Formula & Symmetry & Case & Method & Remark & VBM depth below vacuum [eV] & experiment \\
\hline
NaLiAl2O4 & C2/m & (010) surface plane, 7.1 Å thick film & HSE06@PBE & - & 6.6 & - \\
AgI-IV & - & two-dimensional structure, 2 ML & PBE+D3 & - & 5.5 & - \\
Al2NP & R3m & (11-20) surface plane, 10.3 Å thick film & rSCAN & - & 5.1 & - \\
Ge2SSe & P2_1/m & two-dimensional structure, 1L & optB88-vdW & - & 4.8 & Ge2SSe (alloy, Pnma): ionisation energy = 5.6 eV (XPS) \\
BaTe & - & (110) film, about 10 Å thick, with Sr for the outermost Ba & WC & - & 4.1 & - \\
ZnPTe3 & C2/m & two-dimensional structure, 2 ML & HSE06 & - & 5.2 & - \\
BiSb3Se3Te3 & Cm & sheet, 1 layer & PBE+D3(BJ) & doubtful & 5.5 & - \\
InAlAsSb & R3m & (11-20) surface, 6.6 Å film & PBE & - & 5.0 & - \\
Ag2Se & Cmcm & (100) surface plane, 9.2 Å thick film & PBEsol & - & 5.5 & - \\
rutile SnO2 & - & (100) surface plane, 4.8 Å thick film & HSE06@PBE & - & 9.3 & SnO2 (rutile, P42/mnm): ionisation energy = 8.5 eV \\
Ag2BrI & R3m & (11-20) surface, 6.7 Å film & RPBE+D3 & - & 5.6 & - \\
wurtzite ZnS & P63mc & (11-20) surface, 7.6 Å film & PBEsol & - & 6.2 & ZnS (phase not stated): ionisation energy = 7.5 eV \\
quartz (SiO2) & P3_221 & (0001) surface plane, 7.3 Å thick film & r²SCAN & - & 8.8 & SiO2 (amorphous): ionisation energy = 9.4 eV \\
Li2ScInO4 & I-4m2 & (100) surface plane, 8.5 Å thick film & PBEsol & - & 5.3 & - \\
SnPtS4 & P2/m & sheet, 2 layers & LDA & - & 6.3 & - \\
W3S4Se2 & Cm & two-dimensional structure, 1L & RPBE & doubtful & 5.8 & - \\